Computed values

Q: What does SevenNet-l3i5+D3(BJ) (machine-learned potential) give for Sn2GeSiO8 (space group Cmmm) (+1.5% uniaxial strain along [010])?
A: The cell volume per atom is 10.6 Å3/atom.

Q: What does GGA-PBEsol give for rhombohedral ordered In$_{0.5}$GaAl$_{0.5}$O$_{3}$ (space group R3, no. 146)?
A: The cell volume per atom is 10.1 Å3/atom.

Q: What does MACE-MPA-0 (machine-learned potential) give for cubic ordered Sn$_{0.125}$Ge$_{0.875}$ (space group P$\bar{4}$3m, no. 215)?
A: The ΔH$_{f}$ is 0.03 eV atom⁻¹.

Task: estimate the GW (G0W0 from PBE) result for monoclinic InSe (space group C2/m).
Answer: calculated VBM–CBM gap 0.98 eV
Measurements on InSe (rhombohedral, R3m) find a band gap of 1.32 eV (indirect).

Q: What does GGA-PBEsol give for tetragonal dimolybdenum boride (space group I4/mcm, no. 140) ((001) plane strained biaxially by +2%)?
A: The electronic density of states near the Fermi level (within about 0.2 eV) is 0.761 states/eV per atom, the E(ε) − E(0) is 14.96 meV atom⁻¹ and the mean in-plane stress (negative in compression) is 9.810 GPa.

Task: estimate the GGA-PBEsol result for antiperovskite ZnCo$_{3}$C.
Answer: net magnetic moment μ 0.20 μB per atom

Task: estimate the vdW-DF result for HfRuC (space group P-62m) (remark: doubtful: it includes the strain energy of another functional's geometry).
Answer: ΔH$_{f}$ -0.32 eV atom⁻¹

Task: estimate the EAM (force field) result for trigonal ordered W$_{0.5}$Mo$_{0.5}$Al$_{5}$ (space group P312, no. 149) ((0001) plane strained biaxially by -2%).
Answer: E(ε) − E(0) 6.520 meV atom⁻¹ and mean in-plane stress (negative in compression) -3.278 GPa

Q: What does GLLB-SC give for monoclinic Li$_{2}$CuTeS$_{3}$I (space group Cm, no. 8) ((010) plane strained biaxially by -1%)?
A: The electron effective mass m* is 0.39 m_0.

Task: estimate the r²SCAN result for VNiSi (space group F-43m).
Answer: cell volume per atom 13.6 Å3/atom

Task: estimate the HSE06@PBE result for Al2AsP (space group P3m1) (-1.5% biaxial strain in the (10-10) plane).
Answer: calculated E$_{g}$^dir 2.479 eV

Q: What does PBE+U give for K3Na3CoO4 (space group P63mc)?
A: The ΔH$_{f}$ is -1.37 eV atom⁻¹.

Task: estimate the PET-OMAD-S (machine-learned potential) result for Cu$_{12}$As$_{4}$S$_{13}$ tennantite ((001) plane strained biaxially by +2%).
Answer: E(ε) − E(0) 3.748 meV atom⁻¹ and mean in-plane stress (negative in compression) 1.653 GPa

Q: What does GGA-PBE give for rhombohedral CoAg (space group R$\bar{3}$m, no. 166) (at 3 GPa)?
A: The cell volume per atom is 14.2 Å3/atom.

Q: What does r²SCAN give for trigonal ordered ZrW$_{0.5}$Mo$_{1.5}$N$_{3}$ (space group P3m1, no. 156)?
A: The cell volume per atom is 10.7 Å3/atom.

Task: estimate the GGA-PBE result for tetragonal RuRhAl$_{2}$ (space group P4/mmm, no. 123).
Answer: cell volume per atom 13.5 Å3/atom

Task: estimate the rVV10 result for monoclinic manganese thiophosphate (space group C2/m, no. 12) (remark: not the ground state; without LO-TO splitting).
Answer: highest-frequency Γ mode without LO–TO splitting 526 1/cm
Experimentally, MnPS3 (C2/m) has a highest zone-centre phonon of 584 cm⁻¹ (monoclinic layered, 10 K, Raman spectroscopy).

Task: estimate the GGA-PBEsol result for tetragonal B$_{2}$AsSb (space group P$\bar{4}$m2, no. 115).
Answer: bulk modulus B$_{0}$ 120 GPa

Q: What does GGA-PBEsol give for tetragonal YAg$_{2}$P$_{2}$ (space group I4/mmm, no. 139)?
A: The bulk modulus B$_{0}$ is 106 GPa.

Q: What does GGA-PBE give for rhombohedral lanthanum gallium oxide (uniaxial strain ∥ [0001]: +1.5%)?
A: The unit cell dimension a is 5.577 Å, the lattice constant c is 13.66 Å, the mass density is 6.948 g/cm3, the average distance from each atom to its closest neighbor is 2.088 Å, the shortest La–X distance (X in the first shell) is 2.408 Å and the longest center-to-vertex distance in the La coordination polyhedron is 2.408 Å.
When unstrained LaGaO3 (high-temperature, LaAlO3 type, R-3c) is measured, a = 5.579, c = 13.54 Å (high-temperature phase, hexagonal axes). When unstrained LaGaO3 (perovskite, Pnma) is measured, the density is 7.208 g/cm³ (from unit-cell volume).

Task: estimate the GLLB-SC result for h-boron nitride (space group P6$_{3}$/mmc, no. 194) (+2% biaxial strain in (0001), no Poisson relaxation) (remark: doubtful).
Answer: directionally averaged hole effective mass (harmonic mean) 1.134 m_0

Task: estimate the r²SCAN result for B1 silver monochloride ((111) plane strained biaxially by +2.4%).
Answer: cell volume per atom 21.4 Å3/atom
In experiments on unstrained AgCl (Fm-3m), the volume is 21.33 Å³/atom (diffraction).

Task: estimate the GGA-PBEsol result for Pb4C3Ge (space group Amm2) (-1% biaxial strain in the (010) plane).
Answer: electronic density of states near the Fermi level (within about 0.2 eV) 0.190 states/eV per atom, E(ε) − E(0) 1.919 meV atom⁻¹ and mean in-plane stress (negative in compression) -1.313 GPa

Task: estimate the r²SCAN result for D023 hafnium trialuminide ((100) plane strained biaxially by +2.25%).
Answer: electronic density of states near the Fermi level (within about 0.2 eV) 0.265 states/eV per atom and mean in-plane stress (negative in compression) 5.130 GPa

Q: What does r2SCAN+D3(BJ) give for monoclinic W$_{3}$NbS$_{4}$Te$_{4}$ (space group Pm, no. 6)?
A: The electronic density of states near the Fermi level (within about 0.4 eV) is 0.322 states/eV per atom.

Task: estimate the LDA result for cubic MnCrGa$_{2}$ (space group Fm$\bar{3}$m, no. 225) ([110], [001] shear strain component = +1.5%).
Answer: net magnetic moment μ 1.04 μB per atom

Q: What does LDA give for face-centered cubic scandium?
A: The electronic density of states near the Fermi level (within about 0.2 eV) is 1.808 states/eV per atom and the mean Fermi velocity ⟨v$_{F}$⟩ is 2.753 10⁵ m/s.

Q: What does PET-OMat-S (machine-learned potential) give for trigonal ordered In$_{0.5}$Al$_{0.5}$N (space group P3m1, no. 156)?
A: The cell volume per atom is 13.3 Å3/atom.

Task: estimate the GGA-PBE result for rhombohedral SnGeCS (space group R3m, no. 160) (at 8 GPa).
Answer: cell volume per atom 18.0 Å3/atom

Task: estimate the GGA-PBE result for hexagonal manganese monoantimonide.
Answer: cell volume per atom 20.2 Å3/atom
Measurements on MnSb (P63/mmc) find a volume of 21.26 Å³/atom (diffraction).

Q: What does PW91 give for Zr2Ti2Si3Ge (space group Pm) (remark: doubtful: it includes the strain energy of another functional's geometry)?
A: The ΔH$_{f}$ is -0.76 eV atom⁻¹.

Q: What does LDA give for an atomically thin sheet of NbSSe (remark: doubtful)?
A: The vacuum work function is 5.87 eV.